{"compound": "fcc copper", "method": "rVV10", "remark": "doubtful", "modulus of rigidity (Hill average) [GPa]": 49.36, "isotropic Young's modulus in the Voigt–Reuss–Hill (VRH) scheme [GPa]": 132.6, "c11 [GPa]": 174.6, "c12 [GPa]": 123.8, "c44 [GPa]": 76.87, "ν_H": 0.343, "measured": "shear modulus = 48 GPa (fcc), Young's modulus = 117 GPa (fcc), C11 = 168.4 GPa (single crystal, 300 K, adiabatic), C12 = 122.5 GPa (fcc, single crystal, 298 K), C44 = 75 GPa (cubic, single crystal, 298 K), Poisson's ratio = 0.3437 (fcc, 300 K, electromagnetic acoustic resonance)"}
{"compound": "vacancy-ordered double perovskite Cs2SnBr6", "space_group": "Fm-3m", "method": "PET-OMat-S (machine-learned potential)", "modulus of rigidity (Hill average) [GPa]": 3.72, "isotropic Young's modulus in the Voigt–Reuss–Hill (VRH) scheme [GPa]": 9.66, "c11 [GPa]": 11.65, "c12 [GPa]": 6.19, "c44 [GPa]": 4.57, "ν_H": 0.299}
{"compound": "ordered CsAgBr1.5Cl1.5", "space_group": "Fmm2", "method": "PET-OMAD-S (machine-learned potential)", "modulus of rigidity (Hill average) [GPa]": 9.69, "isotropic Young's modulus in the Voigt–Reuss–Hill (VRH) scheme [GPa]": 24.92, "ν_H": 0.286, "longitudinal sound speed in the polycrystalline material [km/s]": 2.618, "shear sound speed (polycrystalline) [km/s]": 1.433, "elastic-constant Debye temperature T_D [K]": 154.6}
{"compound": "cubic chromium mononitride", "method": "DFT-PBE", "remark": "not the ground state; doubtful", "modulus of rigidity (Hill average) [GPa]": 100.9, "isotropic Young's modulus in the Voigt–Reuss–Hill (VRH) scheme [GPa]": 258.9, "c11 [GPa]": 368.5, "c12 [GPa]": 113.4, "c44 [GPa]": 86.24, "ν_H": 0.283, "measured": "Young's modulus = 400 GPa (298 K); CrN (Fm-3m): C11 = 540 GPa (film, X-ray diffraction strain analysis of a polycrystalline coating), Poisson's ratio = 0.22 (film)"}